{"compound": "lithium monoboride (LiB)", "space_group": "P6_3/mmc, no. 194", "method": "r2SCAN meta-GGA", "shear modulus [GPa]": 43, "Young's modulus (Y) [GPa]": 108}
{"compound": "CsV3Bi4Se", "space_group": "P6/mmm, no. 191", "method": "r2SCAN meta-GGA", "remark": "the magnetic order is undecided", "largest atom-resolved magnetic moment [Bohr magnetons]": 1.92, "magnetic polarization J [T]": 0.05, "magnitude of the spin polarization at the Fermi level [%]": 39, "FM stabilisation energy against the most favourable competing order [meV per magnetic atom]": -158.1}
{"compound": "NaMgAlF6", "space_group": "P-31c, no. 163", "method": "r2SCAN meta-GGA", "net spin moment [Bohr magnetons per atom]": 0.00}
{"compound": "TlMoBr4", "space_group": "C2, no. 5", "method": "rev-vdW-DF2", "net spin moment [Bohr magnetons per atom]": 0.00}
{"compound": "Dy2Pd2In", "space_group": "P4/mbm, no. 127", "method": "GGA-PBE", "remark": "4f moments left out", "net spin moment [Bohr magnetons per atom]": 0.00}
{"compound": "lanthanum nickel manganese oxide (La2NiMnO6)", "space_group": "Fm-3m, no. 225", "method": "r²SCAN+U", "crystallographic density Dx [g cm⁻³]": 7.05, "decomposition energy ΔEd (compound minus competing phases) [meV per atom]": 34}
{"compound": "KCu2Se2", "space_group": "I4/mmm, no. 139", "method": "r2SCAN meta-GGA", "volume per atom [A^3/atom]": 21.4, "expt.": "KCu2Se2 (Fmmm): volume 21.91 Å³/atom (diffraction)"}
{"compound": "NaCuO", "space_group": "I4/mmm, no. 139", "method": "r²SCAN+rVV10", "theoretical E_gap [eV]": 1.66}
{"compound": "MnBeGe", "space_group": "P6_3/mmc, no. 194", "method": "r2SCAN meta-GGA", "largest atom-resolved magnetic moment [Bohr magnetons]": 3.65, "magnetic polarization J [T]": 0.00, "magnitude of the spin polarization at the Fermi level [%]": 0.0, "FM stabilisation energy against the most favourable competing order [meV per magnetic atom]": -152}
{"compound": "HfMo2Te2O12", "space_group": "P-421c", "method": "r2SCAN meta-GGA", "formation energy from the elements [eV/atom]": -1.99}
{"compound": "K2SrSn4", "space_group": "R3m, no. 160", "method": "GGA-PBE", "volume per atom [A^3/atom]": 37.7}
{"compound": "K5Na2O2F3", "space_group": "I4/mmm, no. 139", "method": "r2SCAN meta-GGA", "net spin moment [Bohr magnetons per atom]": 0.00}